First-principles data

Compound, Symmetry, Theory, Remark, Result, measured
wurtzite-derived N2SiZn, -, the RPA on formation and cohesion (on PBEsol's orbitals), -, energy of formation from the elements within the RPA -0.88 eV per atom; RPA atomization energy per atom 4.64 eV per atom, -
tetragonal AgGaPd2, P4/mmm, the RPA on formation and cohesion (on PBEsol's orbitals), -, energy of formation from the elements within the RPA -0.49 eV per atom; RPA atomization energy per atom 3.59 eV per atom, -
LaPdCd2, Cmcm, the RPA on formation and cohesion (on PBEsol's orbitals), -, energy of formation from the elements within the RPA -0.59 eV per atom, -
orthorhombic CoSiV, Pnma, the RPA on formation and cohesion (on PBEsol's orbitals), from ferromagnetic hcp Co, energy of formation from the elements within the RPA -0.55 eV per atom, -
Laves phase Bi2Cs, -, the RPA on formation and cohesion (on PBEsol's orbitals), -, energy of formation from the elements within the RPA -0.36 eV per atom; RPA atomization energy per atom 2.25 eV per atom, -
CrB-type PtZr, -, the RPA on formation and cohesion (on PBEsol's orbitals), from hcp Zr, energy of formation from the elements within the RPA -1.13 eV per atom, formation enthalpy -0.99 eV/atom
rock-salt ScP, Fm-3m, the RPA on formation and cohesion (on PBEsol's orbitals), -, energy of formation from the elements within the RPA -1.61 eV per atom; RPA atomization energy per atom 5.11 eV per atom, "formation enthalpy -343 kJ/mol (298 K, Knudsen effusion at 1767-2209 K), cohesive energy 5.503 eV per atom (heats of formation)"
orthorhombic BrF3, Cmc2_1, the RPA on formation and cohesion (on PBEsol's orbitals), -, energy of formation from the elements within the RPA -0.75 eV per atom; RPA atomization energy per atom 1.45 eV per atom, -
tetragonal N2RuSr2, I4/mmm, the RPA on formation and cohesion (on PBEsol's orbitals), -, energy of formation from the elements within the RPA -0.49 eV per atom; RPA atomization energy per atom 4.31 eV per atom, -
CuBeS2, P-4m2, the RPA on formation and cohesion (on PBEsol's orbitals), -, energy of formation from the elements within the RPA -0.71 eV per atom; RPA atomization energy per atom 3.65 eV per atom, -
tetragonal Pd2PtSn, P4/mmm, the RPA on formation and cohesion (on PBEsol's orbitals), from white Sn, energy of formation from the elements within the RPA -0.55 eV per atom, -
tetragonal BeNbRh2, P4/mmm, the RPA on formation and cohesion (on PBEsol's orbitals), -, energy of formation from the elements within the RPA -0.55 eV per atom, -